DFT results

| Crystal | Symmetry | Case | Method | Remark | Intrinsic resistivity at 300 K [micro-ohm cm] | measured |
|---|---|---|---|---|---|---|
| Ti2BaKO6 | Pmm2 | - | GGA-PBEsol | - | 57 | - |
| LiPd2Ca2 | Immm | - | GGA-PBEsol | - | 6 | - |
| D022 Ni3Nb | - | - | r²SCAN | - | 11 | - |
| Sn2Ni3Au2 | R-3m | - | r²SCAN | - | 13 | - |
| HfTaNbC3 | P-3m1 | - | GGA-PBEsol | - | 23 | - |
| GaTiZr4 | P4/mmm | - | r²SCAN | - | 70 | - |
| Co6TiTa | P4/mmm | - | r²SCAN | - | 12 | - |
| Ga2Ag3Sr | P6/mmm | - | r²SCAN | - | 32 | - |
| Ga2AgCa3 | P4/mmm | - | GGA-PBEsol | - | 30 | - |
| NbMo2Sb | P4_2/mmc | - | GGA-PBEsol | - | 18 | - |
| AgY2Mg | P4/mmm | - | GGA-PBEsol | - | 52 | - |
| ZrNbW4 | F-43m | - | GGA-PBEsol | - | 15 | - |
| Al2NbNi | P4/mmm | - | GGA-PBEsol | - | 16 | - |
| Sc3GaO | P63/mmc | - | r²SCAN | - | 120 | - |
| ScNiSi | P-62m | - | GGA-PBEsol | - | 26 | - |
| Al2Zn2MgBa | P-3m1 | - | r²SCAN | - | 30 | - |
| Nb2P3 | P-6m2 | - | GGA-PBEsol | - | 49 | - |
| V4InGeN2 | P-6m2 | - | r²SCAN | - | 62 | - |
| WRu2Pt | P4/mmm | - | GGA-PBEsol | - | 10 | - |
| beta-AlLi | - | - | GGA-PBEsol | doubtful: two programs disagree under PBEsol | 34 | resistivity = 21 μΩ cm (295 K) |
| Ag2LiSi | Fm-3m | - | GGA-PBEsol | - | 7 | - |
| SnPd2Zr | P6_3/mmc | - | GGA-PBEsol | - | 41 | - |
| VZr5C6 | P-3m1 | keeping the Ta5VC6 lattice | GGA-PBEsol | - | 36 | - |
| Cu2SrGeP | I4mm | keeping the SrPd2GeP lattice | r²SCAN | - | 30 | - |